orthorhombic RuNbO$_{4}$ (010) surface in Cmmm, 9.9-Å-thick slab
functional: GGA-PBE
remark: doubtful: it includes the strain energy of another functional's geometry
γ$_{surf}$: 0.64 J m⁻²

monoclinic In$_{2}$GaAl$_{2}$N$_{5}$ in Cm
functional: PET-OMat-S+D3(BJ) (machine-learned potential)
incompressibility: 160 GPa

orthorhombic disilver sulfate (001) surface in Fddd, 9.2-Å-thick slab
functional: GGA-PBE
ionisation energy: 6.40 eV

monoclinic zirconium disulphide (ZrS$_{2}$) in P2$_{1}$/c
functional: PET-OMat-S (machine-learned potential)
formation enthalpy: -1.50 eV/atom
experiment: ZrS2 (P-3m1): formation enthalpy = -573 kJ/mol (powder, assessed value from the OECD NEA thermochemical review)

orthorhombic ordered Ta$_{0.5}$Nb$_{0.5}$Co$_{3}$ in Amm2
functional: GGA-PBE
volume per atom: 12.0 Å³/atom

rocksalt rubidium chloride (001) surface, 13.1-Å-thick slab
functional: vdW-DF-cx
ionisation energy: 5.82 eV

rhombohedral Hg$_{2}$AsI in R3m
functional: PET-OMAD-S (machine-learned potential)
lowest optical-branch frequency at the BZ center (negative for an imaginary mode): 21.25 cm^-1

rhombohedral Pb$_{5}$SSe$_{2}$Te$_{2}$ (11$\bar{2}$0) surface in R3m, 8.8-Å-thick slab
functional: PBE0
electron affinity χ: 3.18 eV

monoclinic AlInSc$_{2}$O$_{6}$ in Cm
functional: GGA-PBEsol
density: 4.906 g/cc
mean nearest-neighbour distance: 1.983 angstrom
cell parameter a: 12.04 angstrom
b lattice parameter: 3.110 angstrom
lattice parameter c: 6.384 angstrom
lattice angle β of the conventional cell: 111.8 degrees

monoclinic Bi$_{2}$Sb$_{4}$Se$_{6}$Te$_{3}$ in C2/m, 2D sheet, 2-layer
functional: PBE+D3(BJ)
ionisation energy: 5.20 eV

orthorhombic PdNiGe$_{2}$ (110) surface in Pmm2, 4.8-Å-thick slab
functional: DFT-LDA
calculated bandgap energy: 0.00 eV

Ga2CO in P3m1, (11-20) surface, 10.0 Å film
functional: r²SCAN
remark: doubtful
DOS within ~0.2 eV of E$_{F}$: 0.061 states/eV per atom

vacancy-ordered double perovskite Cs2WCl6 in Fm-3m, (111) surface, 6.1 Å film
functional: MACE-MPA-0 (machine-learned potential)
γ$_{surf}$: 0.07 J m⁻²

monoclinic indium(II) sulfide (InS) in C2/m, 2D sheet, 3-layer
functional: r2SCAN+D4
directionally averaged hole effective mass (harmonic mean): 1.419 mₑ

hexagonal La2O3 in P-3m1, neutral O vacancy (4-fold site), 30-atom cell, O-rich
functional: SevenNet-0 (machine-learned potential)
energy of formation: 6.05 eV

hexagonal bismuth tellurium chloride (BiTeCl) in P6$_{3}$mc, 2D sheet, 2-layer
functional: HSE06@PBE
remark: doubtful
electron affinity χ: 5.55 eV

LiPd2Sn, (110) film, about 9 Å thick, with Ga for the outermost Sn
functional: AM05
WF: 3.88 eV

3C-carborundum (110) surface, slab thickness 7.7 Å, H-passivated
functional: GLLB-SC
calculated bandgap energy: 3.51 eV
experiment: bulk SiC (3C, F-43m): band gap = 2.2 eV (298 K)

trigonal Al$_{3}$PAs$_{2}$ in P3m1
functional: GGA-PBE
cell parameter a: 3.999 angstrom
lattice parameter c: 9.796 angstrom
density: 3.204 g/cc
mean nearest-neighbour distance: 2.431 angstrom
smallest interatomic separation: 2.387 angstrom

rhombohedral TiCoO$_{3}$ in R$\bar{3}$
functional: rSCAN
largest on-site spin moment: 2.656 μ_B
experiment: ordered moment = 3.08 μB (ilmenite, for Co, 1.5 K, neutron powder diffraction)

monoclinic ordered Hf$_{0.8}$Zr$_{0.2}$C (110) surface in C2/m, 12.3-Å-thick slab
functional: GGA-PBEsol
γ$_{surf}$: 3.83 J m⁻²

TaWS4 in Cm, sheet, 2 layers
functional: DFT-LDA
WF: 6.12 eV

NiAs-type scandium monotelluride (10$\bar{1}$0) surface, 14.0-Å-thick slab
functional: GGA-PBE
DOS within ~0.2 eV of E$_{F}$: 0.743 states/eV per atom

TiPtSi in F-43m, (110) surface, 6.3 Å film
functional: GGA-PBE
WF: 4.15 eV